Calculated properties

CdSbS2Br (space group C2/m, No. 12) by r2SCAN meta-GGA => lattice constant a 13.06 Å, lattice constant b 3.942 Å, lattice constant c 9.813 Å, density 4.973 g/cm³, mean distance to the nearest neighbour 2.601 Å, β of the conventional cell 91.61 ° [experiment: a = 12.938 Å (293.15 K, X-ray diffraction, on the paper's own axes)]
Ni4VLi5O10 (space group R-3m, No. 166) by PBE+U => lattice constant a 2.921 Å, lattice constant c 72.16 Å
Cu2CaSrO4 (space group P4/mmm, No. 123), -2% (110) biaxial strain by DFT (PBEsol) => lattice constant a 3.838 Å, lattice constant c 6.454 Å, density 5.569 g/cm³, mean distance to the nearest neighbour 2.067 Å, shortest distance from Sr to its first shell of neighbours 2.565 Å, longest distance from Sr to its first shell of neighbours 2.565 Å
NiCo2Ir (space group P2_1/m, No. 11) by DFT (PBEsol) => lattice constant a 5.058 Å, lattice constant b 2.576 Å, lattice constant c 7.034 Å, density 13.37 g/cm³, mean distance to the nearest neighbour 2.456 Å, β of the conventional cell 90.47 °
WHfS5 (space group I4mm, No. 107) by DFT (PBE) => lattice constant a 6.513 Å, lattice constant c 11.56 Å, density 3.538 g/cm³, mean distance to the nearest neighbour 2.295 Å, shortest distance from S to its first shell of neighbours 2.220 Å, longest distance from S to its first shell of neighbours 2.444 Å
RuNbO4 (space group Cmmm), +1.2% uniaxial strain along [100] by DFT-LDA => lattice constant a 6.522 Å, lattice constant b 6.554 Å, lattice constant c 3.055 Å, density 6.560 g/cm³, mean distance to the nearest neighbour 1.986 Å, shortest distance from Ru to its first shell of neighbours 1.983 Å
Al4Te2SeS (space group P3m1, No. 156), -1.5% (0001) biaxial strain by PBE+D3(BJ) => lattice constant a 3.798 Å, lattice constant c 16.66 Å, density 3.784 g/cm³, mean distance to the nearest neighbour 2.506 Å, shortest distance from Se to its first shell of neighbours 2.473 Å, longest distance from Se to its first shell of neighbours 2.473 Å
ReMoTe4 (space group C2/m, No. 12), under uniaxial strain of +1.2% in the [010] direction by rev-vdW-DF2 => lattice constant a 29.15 Å, lattice constant b 3.459 Å, lattice constant c 6.172 Å, density 8.623 g/cm³, mean distance to the nearest neighbour 2.703 Å, shortest distance from Re to its first shell of neighbours 2.663 Å
H4ScNF4 (space group I4/mcm, No. 140), under 6 GPa by r²SCAN+D3(BJ) (remark: doubtful) => lattice constant a 5.301 Å, lattice constant c 12.74 Å, change in volume -9.728 %
Mo6SbS8 (space group R-3, No. 148), +4.5% (0001) biaxial strain by r2SCAN meta-GGA => lattice constant a 9.667 Å, lattice constant c 11.02 Å, density 5.329 g/cm³, mean distance to the nearest neighbour 2.435 Å, shortest distance from S to its first shell of neighbours 2.399 Å, longest distance from S to its first shell of neighbours 2.630 Å
ordered Hf0.5Zr0.5C (space group P4/mmm, No. 123), under uniaxial strain of -3.6% in the [001] direction by DFT (PBEsol) => lattice constant a 3.301 Å, lattice constant c 4.471 Å, density 10.01 g/cm³, mean distance to the nearest neighbour 2.236 Å, shortest distance from Zr to its first shell of neighbours 2.236 Å, longest distance from Zr to its first shell of neighbours 2.334 Å
cubic perovskite barium ruthenium trioxide (space group Pm-3m, No. 221) by DFT (PBE) => lattice constant a 4.044 Å, density 7.189 g/cm³, mean distance to the nearest neighbour 2.190 Å [experiment: a = 4.006 Å (powder X-ray diffraction)]
MoWS3Se (space group P3m1, No. 156), under uniaxial strain of +1.5% in the [1-100] direction by PBE+D3(BJ) => lattice constant a 3.216 Å, lattice constant c 24.49 Å, density 6.952 g/cm³, mean distance to the nearest neighbour 2.426 Å, shortest distance from W to its first shell of neighbours 2.406 Å, longest distance from W to its first shell of neighbours 2.537 Å
Zn2BiNbN4 (space group Pm), +1.5% biaxial strain in the (010) plane by DFT (PBEsol) => lattice constant a 5.409 Å, lattice constant b 3.155 Å, lattice constant c 6.281 Å, density 7.572 g/cm³, mean distance to the nearest neighbour 2.016 Å, longest distance from N to its first shell of neighbours 2.354 Å
Ni3Co3FePt (space group P4mm, No. 99), -1.5% (001) biaxial strain by DFT (PBE) => lattice constant a 3.540 Å, lattice constant c 7.359 Å, density 10.87 g/cm³, mean distance to the nearest neighbour 2.501 Å, shortest distance from Ni to its first shell of neighbours 2.497 Å, longest distance from Ni to its first shell of neighbours 2.620 Å
Co4FeO5 (space group P-1, No. 2) by PBE+U => lattice constant a 3.029 Å, lattice constant b 3.040 Å, lattice constant c 12.56 Å